Simulation summary

- LiNbO3-type TaLiO3: PBE (remark: doubtful: it includes the strain energy of another functional's geometry) formation energy -2.7 eV/atom; vs experimental value: formation enthalpy = -1416 kJ/mol (rhombohedral, powder, 298 K, oxide melt solution calorimetry with thermochemical cycle)
- Sn3Si8Ge (P31m, No. 157): PBEsol atomic volume 24 Å³ per atom